2H-WSe$_2$ | PBE0 | calculated band gap 2.16 eV [observed: band gap 1.2 eV (2H)]
GeCO$_4$ (P2), on the lattice of SiCO4 | HSE06@PBE | calculated band gap 6.16 eV
Pb3SnTi2O9 (Cm) | BLYP | calculated band gap 2.36 eV
Be$_4$TeO$_7$ (F$\bar{4}$3m), at 3 GPa | PBE0@PBE | calculated band gap 4.15 eV
Cd3ZnSe4 (Cm), +1% biaxial strain in the (010) plane | DFT (PBEsol) | calculated band gap 0.50 eV
BiSbSe$_2$ (P3m1) | DFT (PBE) | calculated band gap 0.00 eV
GaAlNAs (P3m1), -2% biaxial strain in the (0001) plane | rSCAN | calculated band gap 0.00 eV
ordered Mg$_{0.5}$Zn$_{0.5}$Te (P3m1), +2.4% biaxial strain in the (0001) plane | HSE06@PBE | calculated band gap 2.03 eV
MgHfO$_3$ (R32) | PBE0@PBE | calculated band gap 7.34 eV
ordered Zr$_{0.5}$Ti$_{0.5}$I$_4$ (P2) | hybrid DFT (HSE06) | calculated band gap 1.90 eV
YCBr, sheet | DFT (PBEsol) | calculated band gap 0.00 eV
ordered Si$_{0.5}$Ge$_{2.5}$N$_4$ (Pm) | hybrid DFT (HSE06) | calculated band gap 3.92 eV
brownmillerite-type Sr$_2$In$_2$O$_5$, +1.6% uniaxial strain along [100], other dimensions held | DFT (PBE) | calculated band gap 0.98 eV
GeY$_2$S$_4$ (I$\bar{4}$m2), +0.75% uniaxial strain along [001] | HSE06@PBE | calculated band gap 1.91 eV
InBN$_2$ (P3m1) | hybrid DFT (HSE06) | calculated band gap 0.87 eV
GeSb$_2$S$_2$Te$_2$ (Cm) | hybrid DFT (HSE06) | calculated band gap 0.16 eV
cuprite Cu$_2$O, +6.75% shear strain between [001] and [110] | HSE06+D3(BJ) | calculated band gap 2.04 eV [observed: unstrained Cu2O (Pn-3m): band gap 2.1 eV (298 K)]
AgInSn (P3m1) | DFT (PBEsol) | calculated band gap 0.00 eV
LuTaO$_4$ (P$\bar{4}$m2), at 4.5 GPa | PBE0@PBE | calculated band gap 5.30 eV
macedonite (PbTiO$_3$), at 10 GPa | DFT (PBEsol) | calculated band gap 1.50 eV
zinc-blende Si$_{0.5}$Ge$_{0.5}$ | PBE+SOC | calculated band gap 0.49 eV [observed: Si0.5Ge0.5 (alloy, amorphous): optical gap 1.45 eV (film, hydrogenated a-Si,Ge:H, about 50 at.% Ge, glow discharge, Tauc plot)]
Ni$_3$Ru$_4$ (C2/m) | DFT (PBE) | calculated band gap 0.00 eV
HgCuAs (P4/nmm), at 3 GPa | DFT (r2SCAN) | calculated band gap 0.00 eV
MoSeTe, 2D slab | AM05 | calculated band gap 1.36 eV